Calculated properties

Formula	Symmetry	System	measured	Theory	Remark	Result
CuPN₂	I4̄2d	-	-	DFT (PBEsol)	-	bulk modulus 226 GPa
Pb₃SnZn₂Rh₈Fe₂	I4/mmm	under uniaxial strain of +0.8% in the [001] direction	-	r2SCAN meta-GGA	-	magnetic moment 0.52 μB per atom
Pb₄SSe₂Te	Imma	ordered, space group Imma, 62% unlike pairs	-	WC	doubtful: it includes the strain energy of another functional's geometry	formation energy -0.51 eV per atom
Pd₂Fr₂Br₃Cl₃	R3̄m	-	-	MVS	doubtful: a missing or small moment may come from starting with too little spin, or none	density of states within about 0.2 eV of the Fermi level 0.251 states/eV per atom
C54 TiGe₂	Fddd	under uniaxial strain of +3% in the [010] direction	-	DFT (PBEsol)	-	density of states within about 0.2 eV of the Fermi level 0.370 states/eV per atom; energy relative to the unstrained cell 9.261 meV/atom; uniaxial stress, positive in tension 6.558 GPa
Rh₃Mn₂In	P4/mmm	-	-	r2SCAN meta-GGA	-	magnetic moment 1.49 μB per atom
Al2PSb	P3m1	-	-	DFT (PBEsol)	-	elastic Debye temperature 355.4 K
K₄RbCsCl₆	C2/m	in the CsRbK₄Br₆ lattice	-	r2SCAN meta-GGA	-	calculated band gap 5.23 eV
V₂Zr₃Se₁₀	C2/m	-	-	rev-vdW-DF2	-	density of states within about 0.4 eV of the Fermi level 0.446 states/eV per atom; spin polarisation near the Fermi level 46.41 %; largest spin moment on one atom 1.136 μB
Bi₂MgK₂Rb₂	R3̄m	in the Rb₂K₂CdBi₂ lattice	-	SCAN	-	electron effective mass 0.17 electron masses
PtSnTiSe₆	P3m1	under uniaxial strain of +2% in the [11̄00] direction	-	r²SCAN+D3(BJ)	-	lattice constant a 3.757 Å; lattice constant c 17.43 Å; density 6.590 g/cm³; mean distance to the nearest neighbour 2.592 Å; shortest distance from Ti to its first shell of neighbours 2.585 Å; longest distance from Ti to its first shell of neighbours 2.617 Å
MoTa₂Te₆	P6̄m2	-	-	rev-vdW-DF2	-	volume 27.2 Å³ per atom
Co₂Pt₂Mo₃Ta	Fmm2	-	-	r²SCAN+rVV10	-	calculated band gap 0.00 eV
YScAu2Cd2	P4/mmm	-3% biaxial strain in the (110) plane	-	DFT-LDA	-	density of states within about 0.2 eV of the Fermi level 0.485 states/eV per atom
Cu3AsS4	I-42m	at 1.5 GPa	Cu3AsS4 (I-42m) at ambient pressure: band gap = 1.2 eV	revTPSS	-	calculated band gap 0.00 eV
Zn₂Ca₃SrN₂As₂	Pm	-	-	r2SCAN meta-GGA	-	volume 20.5 Å³ per atom